Simulation summary

aluminum antimonide AlSb, +2% uniaxial strain along [110], other dimensions held / hybrid DFT (HSE06) (remark: without LO-TO splitting) / highest zone-center phonon frequency: 316 cm⁻¹ [observed: unstrained AlSb (F-43m): highest zone-centre phonon 319 cm⁻¹ (infrared reststrahlen reflectivity)]
Ni2Al intermetallic (space group No. 36) / EAM (force field) (remark: doubtful: it relaxed to a cell whose proportions differ from the given one's by over 8%; without LO-TO splitting) / highest zone-center phonon frequency: 334 cm⁻¹
PbNbP2O8 (space group C2/m) / DFT (r2SCAN) (remark: without LO-TO splitting) / highest zone-center phonon frequency: 1177 cm⁻¹
In5Ga2P5As2 (space group No. 160), at 3 GPa / DFT (r2SCAN) (remark: without LO-TO splitting) / highest zone-center phonon frequency: 383 cm⁻¹
ZrSSe (space group No. 11), +0.75% biaxial strain in the (100) plane / r2SCAN+D3(BJ) (remark: without LO-TO splitting) / highest zone-center phonon frequency: 313 cm⁻¹
ZrNi2Cu3 intermetallic (space group No. 191) / DFT-PBEsol (remark: without LO-TO splitting) / highest zone-center phonon frequency: 370 cm⁻¹
barium manganese arsenide BaMnAs (space group No. 129), on the lattice of BaMnP / DFT-PBEsol (remark: without LO-TO splitting) / highest zone-center phonon frequency: 320 cm⁻¹
strontium gold copper silicide SrAuCuSi2 (space group No. 119), +1.6% uniaxial strain along [001], other dimensions held / DFT-PBEsol (remark: without LO-TO splitting) / highest zone-center phonon frequency: 350 cm⁻¹
rubidium potassium iridium chloride Rb2KIrCl6 (space group No. 87) / DFT-PBEsol (remark: without LO-TO splitting) / highest zone-center phonon frequency: 338 cm⁻¹
InAl2PAs2 (space group No. 119) / GFN1-xTB (tight binding) (remark: without LO-TO splitting) / highest zone-center phonon frequency: 396 cm⁻¹
cesium indium fluoride CsInF3 (space group No. 225) / DFT-PBEsol (remark: without LO-TO splitting) / highest zone-center phonon frequency: 451 cm⁻¹
SrMgCu2Hg2 intermetallic (space group No. 164) / DFT-PBEsol (remark: without LO-TO splitting) / highest zone-center phonon frequency: 205 cm⁻¹